DFT results

| crystal | space group | functional | remark | volume dependence of the magnetic moment, ∂ln m/∂ln V | bulk modulus −V(∂P/∂V) [GPa] | experiment |
|---|---|---|---|---|---|---|
| intermetallic Co$_{4}$IrAl$_{5}$ | P4/mmm | r2SCAN | - | 3.19 | 195 | - |
| Co8FeS8 | Fm-3m | r2SCAN | - | 9.97 | 145 | - |
| La3AgFe4O12 | Pm | r2SCAN+U | - | 0.27 | 172 | - |
| VWCoIr | Pmmm | r2SCAN | - | 4.94 | 271 | - |
| intermetallic HfV$_{2}$ | I4$_{1}$22 | r2SCAN | - | 3.77 | 118 | HfV2 (Fd-3m): bulk modulus 117 GPa (sound velocity) |
| intermetallic Ni$_{9}$Cu$_{2}$Ga | P4/mmm | r2SCAN | - | 1.12 | 204 | - |
| Ni1 O6 Sb1 Sr2 | C2/m | r2SCAN+U | - | 2.31 | 133 | - |
| intermetallic FeIr$_{3}$ | Pm$\bar{3}$m | r2SCAN | - | 0.81 | 305 | - |
| scandium manganese rhodium phosphide ScMn$_{3}$Rh$_{3}$P$_{4}$ | P$\bar{6}$m2 | r2SCAN | - | 1.16 | 140 | - |
| Ti3Pd4Sn2 | P-3m1 | r2SCAN | - | 0.83 | 151 | - |
| B2 C1 Ce1 Ni2 | I4/mmm | r2SCAN | - | 5.57 | 179 | - |
| intermetallic NiRhIrPd | P4mm | r2SCAN | - | 4.37 | 241 | - |
| nickel chromium selenide Ni$_{2}$CrSe$_{4}$ | Imma | r2SCAN | - | 2.18 | 73.4 | - |
| intermetallic Ca$_{3}$Fe$_{2}$Sn$_{7}$ | Cmmm | r2SCAN | - | 1.03 | 51.0 | - |
| scandium manganese zinc carbide Sc$_{2}$MnZnC | P4/mmm | r2SCAN | - | 0.81 | 106 | - |
| intermetallic Mn$_{3}$Au$_{5}$ | P4/mmm | r2SCAN | - | 0.32 | 127 | - |
| intermetallic Ti$_{4}$AgIn$_{3}$ | I4/mmm | r2SCAN | - | 0.88 | 102 | - |
| barium manganese bismuth oxide Ba$_{2}$Mn$_{3}$Bi$_{2}$O$_{2}$ | I4/mmm | r2SCAN | - | 0.23 | 50.7 | - |
| intermetallic Ca$_{3}$In | P6$_{3}$/mmc | r2SCAN | - | -0.35 | 27.5 | - |
| TmCoC | P42/mmc | r2SCAN | 4f moments left out | 1.30 | 141 | - |
| intermetallic Ti$_{12}$TaSn$_{3}$ | Pmmm | r2SCAN | - | 2.15 | 116 | - |
| Ge3 Mn3 O15 Sr4 | P6$_{3}$/m | r2SCAN+U | - | 0.29 | 106 | - |
| yttrium manganese carbide YMnC$_{2}$ | Cmcm | r2SCAN | - | 0.99 | 169 | - |
| silver copper fluoride Ag$_{5}$CuF$_{8}$ | R3m | r2SCAN | - | 0.08 | 54.1 | - |